r²SCAN predicts that orthorhombic In13Bi3 (space group Amm2, No. 38) has an average QTAIM atomic volume of In of 26.8 Å3 and an average QTAIM atomic volume of Bi of 32.4 Å3.

r²SCAN gives orthorhombic Pd8Al2Ge (space group Immm, No. 71) a resistivity–mean free path product along the worst axis of 17.2 ×10⁻¹⁶ Ω m².

r2SCAN+U gives tetragonal Sr2NiO3F (space group I4mm, No. 107) a plasma frequency of 0.88 eV, a root-mean-square Fermi velocity of 1.19 ×10⁵ m/s, a ρ_0λ product of 97.1 ×10⁻¹⁶ Ω m², a minimum plasma energy ħω_p of 0.18 eV, a maximum plasma energy ħω_p of 1.07 eV and a product of resistivity and electron mean free path along the most favourable axis of 66.6 ×10⁻¹⁶ Ω m².

r²SCAN predicts that NaYCu2P2 (space group P-3m1) has a mean net atomic charge of Na from Bader analysis of 0.84 e, a mean net atomic charge of Y from Bader analysis of 1.82 e, a mean net atomic charge of Cu from Bader analysis of -0.04 e and a mean net atomic charge of P from Bader analysis of -1.29 e.

As measured, Sr3Co2O6 (R-3c) has a saturation moment per atom of 0.4091 μB (powder, in a saturating field, SQUID magnetometry). r2SCAN+U gives Sr3Co2O6 (space group C2/m) a net magnetic moment μ of 0.00 Bohr magnetons per atom.

r²SCAN predicts that tetragonal Lu5Rh4Ge10 (space group P4/mbm, No. 127) has an electric field gradient V_zz at Rh of -4.17 ×10²¹ V/m² and an EFG asymmetry parameter η at the Rh site of 0.66.

r²SCAN gives trigonal Ba3Pt4In2Ga2 (space group P-3m1, No. 164) a number of electrons in occupied 5p states per Ba atom of 5.9, a barium 5p band centre (filled states only, Fermi level at zero) of -13.59 eV, a number of electrons in occupied 5d states per Pt atom of 9.2, a platinum 5d band centre (filled states only, Fermi level at zero) of -3.04 eV, a number of electrons in occupied 5s states per In atom of 1.4 and an indium 5s band centre (filled states only, Fermi level at zero) of -5.41 eV.

r²SCAN gives monoclinic Rh2PtSn4 (space group C2/m, No. 12) an unscreened Drude plasma frequency ħω_p of 4.38 eV, a minimum Drude plasma frequency over polarization directions of 3.24 eV, a lowest plasmon frequency of 15.78 eV, a plasmonic figure of merit −ε′/ε″ at 633 nm of 0.04, an opaque-surface solar absorptance α_sol of 43 % and a fraction of daylight transmitted by a 10-nm-thick film of 25 %.

r2SCAN+rVV10 predicts that triclinic C20H14CdN16S2 (space group P-1, No. 2) has an average QTAIM atomic volume of Cd of 15.0 Å3, an average QTAIM atomic volume of C of 9.0 Å3, an average QTAIM atomic volume of N of 14.3 Å3, an average QTAIM atomic volume of H of 5.4 Å3 and an average QTAIM atomic volume of S of 31.6 Å3.

r²SCAN predicts that hexagonal ScCoGe (space group P-62m, No. 189) has a mean net atomic charge of Sc from Bader analysis of 1.55 e, a mean net atomic charge of Co from Bader analysis of -0.30 e and a mean net atomic charge of Ge from Bader analysis of -1.25 e.

r²SCAN gives orthorhombic La5CoAl2 (space group Pbam, No. 55) an ε″ (interband, 3 eV) of 9.7 and an ε″ (interband, 5 eV) of 5.1.

r2SCAN+rVV10 predicts that orthorhombic C12H12NaO12Tb (space group C222_1, No. 20) (remark: 4f levels left out) has a hull distance of 134 meV/atom and a ρ of 2.31 g/cm3.

r2SCAN shifted to the HSE06 gap gives hexagonal gallium nitride a direct-transition absorption onset at α = 1 × 10⁴ cm⁻¹ of 3.22 eV, a calculated absorption threshold measured from the band-gap energy of 0.02 eV, a direct-transition absorption onset at α = 10 × 10⁴ cm⁻¹ of 4.20 eV, a 589 nm absorption coefficient due to k-conserving transitions of 0.00 per μm and a theoretical maximum power conversion efficiency of a 0.5 μm thick solar cell from direct absorption of 2.7 %.

r2SCAN+U predicts that usovite-type Ba2CaCuFe2F14 has a local magnetic moment on Cu of -0.79 μB and a local magnetic moment on Fe of 4.06 μB.

r²SCAN gives MgZnGa3 (space group P21/m) an average volume per atom of 17.8 Å³ per atom.

r2SCAN+rVV10 shifted to the HSE06 gap gives monoclinic barium hexaselenohypodiphosphate (space group P2_1/c, No. 14) a refractive index for 589 nm light polarised parallel to the b-axis of 2.51, a refractive index at 589 nm in a direction 50° from the a axis of 2.59 and a principal refractive index at 589 nm (axis inclined 16° to c) of 2.66.

r²SCAN predicts that tetragonal SrPuGe (space group P4/nmm, No. 129) has an unscreened Drude plasma frequency ħω_p of 1.78 eV, a minimum Drude plasma frequency over polarization directions of 1.00 eV, a lowest plasmon frequency of 12.41 eV, an opaque-surface solar absorptance α_sol of 57 %, a fraction of daylight transmitted by a 10-nm-thick film of 31 % and a hyperbolic bandwidth of 0.00 eV.

r2SCAN+rVV10 predicts that rhombohedral FrPaAs2 (space group R-3m, No. 166) has a number of electrons in occupied 6d states per Pa atom of 2.8, a number of electrons in occupied 5f states per Pa atom of 1.6, a mean energy of the filled protactinium 5f states measured from the valence band edge of -0.53 eV, a number of electrons in occupied 4s states per As atom of 1.5, a mean energy of the filled arsenic 4s states measured from the valence band edge of -9.28 eV and a number of electrons in occupied 4p states per As atom of 3.7.

r²SCAN predicts that Sr2PdAu3Ge4 (space group P-4m2) has a number of electrons in occupied 4p states per Ge atom of 3.1 and a germanium 4p band centre (filled states only, Fermi level at zero) of -3.21 eV.

r²SCAN gives Ir4Ga3Al (space group P4/mmm) a shortest Ir–Al bond length of 2.60 Å and a shortest Ir–Ga bond length of 2.61 Å.

r²SCAN predicts that orthorhombic La3ZnAl (space group Cmcm, No. 63) has a shortest La–Zn bond length of 3.22 Å and a shortest La–Al bond length of 3.24 Å.

HSE predicts that monoclinic Cs3AcU2Te6 (space group C2/m, No. 12) has a calculated lowest direct bandgap of 1.35 eV.

r²SCAN gives rhombohedral NiMn3Cr8S16 (space group R3m, No. 160) an average volume per atom of 18.1 Å³ per atom.

r2SCAN+rVV10 predicts that trigonal Li2Sr3Mg2Bi4 (space group P-3m1, No. 164) has an energy separation ΔE to the next valence band of 0.00 eV.